Computed values

Crystal, Symmetry, Case, experiment, Theory, Remark, Result
HfZrS4, P-4m2, -, -, vdW-DF, -, ΔEf -1.65 eV/atom
AuNaTe4, P2/c, -, -, PET-MAD-S 1.6 (machine-learned potential), doubtful: it relaxed to a cell whose proportions differ from the given one's by over 8%, Hill-averaged shear modulus GH 8.60 GPa; E_VRH 22.14 GPa; Hill-averaged Poisson ratio 0.288; longitudinal sound speed in the polycrystalline material 2.191 km s⁻¹; transverse sound velocity vt of the polycrystalline aggregate 1.196 km s⁻¹; elastic Debye temperature θD 123.0 K
SnCd₄S₄Se, R3m, at the lattice parameters of SnGe₄S₄Se, -, DFT (LDA), -, calculated energy band gap 0.00 eV
Na2PdC2, P-3m1, "+2.4% biaxial strain in the (0001) plane, other dimensions held", -, DFT-PBEsol, doubtful, average ε∞ 7.819; directionally averaged long-wavelength refractive index 2.796
CoNi₃Sn₄, P2/m, -, -, DFT-PBE, -, atomic volume 17.7 Å3/atom
Cd₃HgSeTe₃, R3m, -, -, PET-OMat-S (machine-learned potential), -, atomic volume 34.9 Å3/atom
AuCu₂AsSe₄, P4̄2m, -, -, PET-MAD-S 1.6 (machine-learned potential), -, bulk elastic modulus 65 GPa
Na₂CuBr₃, P3̄m1, -, -, r²SCAN+D3(BJ), -, calculated minimum direct band gap 2.010 eV
Bi₂Te₂Se, -, "two-dimensional crystal, strained +2% along both in-plane axes", -, WC, doubtful, E_vac − E_CBM 5.58 eV
InGaAlSb₃, P3m1, -, -, DFT-r2SCAN, -, lowest ω_opt(Γ) (< 0 if imaginary) 35.02 cm^-1
W₂MoSi₆, C222, +3% biaxial strain parallel to (001), -, DFT-HSE06, -, calculated minimum direct band gap 0.677 eV
Ru2GeSi, P21, -0.8% uniaxial strain along [010], "unstrained RuSi0.5Ge0.5 (alloy, P213): band gap 0.2 eV (electrical transport)", HSE06@PBE, "doubtful: the k-points may have missed a band edge, or a crossing of bands", calculated minimum direct band gap 0.329 eV